DFT results

| Crystal | Space group | System | Theory | Remark | Result | measured |
|---|---|---|---|---|---|---|
| Co3Pt6Ni2Pd | P-1 | - | vdW-DF-cx | - | net magnetization 0.76 Bohr magnetons per atom | - |
| ZnSr3N | Pm-3m | - | DFT-PBEsol | - | bulk modulus B_0 39 GPa | - |
| PbP2O6 | C2/m | - | MACE-MPA-0 (machine-learned potential) | without LO-TO splitting | highest phonon wavenumber at q = 0 (without LO–TO splitting) 1190 cm⁻¹ | - |
| Zn4MgSSe4 | R3m | 3 GPa | DFT-PBEsol | - | calculated min. direct gap 1.528 eV | - |
| Cu3Ir | I4/mmm | - | r2SCAN+rVV10 | - | enthalpy of formation 0.15 eV/atom | - |
| Bi4SnS7 | P-3m1 | uniaxial strain ∥ [11-20]: -1.2% | r2SCAN+rVV10 | without LO-TO splitting | highest phonon wavenumber at q = 0 (without LO–TO splitting) 269 cm⁻¹ | - |
| Al2In2PAs3 | P-4m2 | biaxially strained by +2% in the (110) plane | HSE12 | - | calculated min. direct gap 1.704 eV; E(ε) − E(0) 6.328 meV per atom; direction-averaged in-plane stress σ_ip (positive for tension) 2.009 GPa | - |
| AgAlSe2 | R-3m | - | DFT-HSE06 | - | crystallographic density D_x 5.216 g cm⁻³; average nearest-neighbor distance ⟨d_NN⟩ 2.498 Å; unit-cell edge length a 3.748 Å; c 22.99 Å; mean bond length between the Se site and its 4 nearest neighbours 2.533 Å | AgAlSe2 (chalcopyrite, I-42d): density 5.07 g/cm³ (X-ray) |
| ZnO | F-43m | - | Tersoff (force field) | without LO-TO splitting | highest phonon wavenumber at q = 0 (without LO–TO splitting) 661 cm⁻¹ | ZnO (P63mc): highest zone-centre phonon 551.7 cm⁻¹ (single crystal, 10 K, inelastic neutron scattering) |
| Cd5CoLa | P4/mmm | same cell size and shape as LaCoIn5 | DFT-r2SCAN | - | frequency of the lowest Γ-point optical mode (negative values denote imaginary frequencies) 30.55 cm⁻¹ | - |
| M'-TaYO4 | P2/c | -1.5% (010) biaxial strain, out-of-plane dimension fixed | DFT-HSE06 | - | calculated min. direct gap 6.134 eV | unstrained TaYO4 (C2/c): band gap 5.0 eV (transmittance) |
| TiK2Cl2I4 | C2/m | - | r2SCAN+D3(BJ)-ATM | - | directional harmonic mean hole mass ⟨1/m_h*⟩⁻¹ 0.866 m_0 | - |
| ZrHfO4 | Pc | - | vdW-DF | doubtful: it includes the strain energy of another functional's geometry | mixing energy relative to HfO2 and ZrO2 in the P21/c structure 0.849 meV per atom | - |
| CaSrSb4 | P-1 | biaxially strained by -1% in the (001) plane | PET-OMat-S (machine-learned potential) | - | frequency of the lowest Γ-point optical mode (negative values denote imaginary frequencies) 35.77 cm⁻¹ | - |
| FeAu2Cu | P4/mmm | - | PET-OMat-S (machine-learned potential) | - | frequency of the lowest Γ-point optical mode (negative values denote imaginary frequencies) 67.90 cm⁻¹ | - |
| Ti4N | Cmmm | - | DFT-HSE06 | - | density of states within about 0.2 eV of the Fermi energy 0.300 states/eV per atom | - |
| AlBaSiF | P4/nmm | - | DFT-HSE06 | - | cell volume per atom 21.8 Å³/atom | - |
| AlGa2InP4 | P-42m | biaxially strained by +1% in the (001) plane | GFN1-xTB (tight binding) | - | cell volume per atom 23.1 Å³/atom | - |
| Ga2InP3 | I-4m2 | biaxially strained by -2.4% in the (001) plane | DFT-PBEsol | - | cell volume per atom 21.2 Å³/atom | - |
| Al2Ag2SeS3 | C2 | - | DFT-HSE06 | - | calculated VBM–CBM gap 2.90 eV | - |
| AlAgB4 | P6/mmm | - | MACE-MPA-0 (machine-learned potential) | without LO-TO splitting | highest phonon wavenumber at q = 0 (without LO–TO splitting) 663 cm⁻¹ | - |
| LuSbTe | I4/mmm | - | DFT-PBEsol | - | enthalpy of formation -0.97 eV/atom | - |
| ZnMgLi2As2 | P-4m2 | - | DFT-HSE06 | - | cell volume per atom 18.5 Å³/atom | - |
| Sn3HgS2Te2 | Cm | - | HISS | - | cell volume per atom 31.0 Å³/atom | - |